LDA predicts that InBr$_2$Cl [C2, #5] (remark: doubtful: it includes the strain energy of another functional's geometry) has a formation energy from the elements of -1.18 eV/atom.
r²SCAN predicts that CsTaOBr4 [C2] has a Γ-point frequency of the computational cell's topmost phonon branch of 619.5 cm⁻¹.
PBEsol gives AuRbSeS [Pmc2$_1$, #26] an ε(0) of 9.7.
r²SCAN predicts that InBa$_2$AsO$_6$ [Fm$\bar{3}$m, #225] has a lowest optical-branch frequency at the BZ center (negative for an imaginary mode) of 130.8 cm⁻¹.
r²SCAN predicts that AlGa$_5$N$_2$As$_4$ [P3m1, #156] (remark: without LO-TO splitting) has a highest Γ-point phonon frequency of 633 cm⁻¹.
PBEsol predicts that AlAgO$_2$ [P6$_3$/mmc, #194] (-1.5% biaxial strain in the (11-20) plane) (remark: without LO-TO splitting) has a highest Γ-point phonon frequency of 804 cm⁻¹. When unstrained AlAgO2 (3-layer polytype, R-3m) is measured, the highest zone-centre phonon is 711 cm⁻¹ (powder, Raman).
r²SCAN gives InGa$_2$Y$_3$N$_6$ [C2/m, #12] a lowest optical-branch frequency at the BZ center (negative for an imaginary mode) of -310.4 cm⁻¹.
PET-MAD-S 1.6 (machine-learned potential) predicts that CsRbPbBrI3 [Imm2] has a Γ-point frequency of the computational cell's topmost phonon branch of 109.5 cm⁻¹.
TASK predicts that ZnHgCd$_2$Se$_4$ [Cm, #8] (+1.6% biaxial strain in the (001) plane, other dimensions held) has a calculated minimum direct band gap of 1.313 eV.
HSE06 gives Ni$_4$AlCa [F$\bar{4}$3m, #216] an atomic volume of 13.5 Å3/atom.
PBEsol predicts that GaAlPt$_2$Ge$_2$ [P$\bar{4}$m2, #115] has an atomic volume of 17.4 Å3/atom.
rev-vdW-DF2 predicts that ZrY$_4$ [I4/m, #87] has a calculated bandgap energy of 0.00 eV.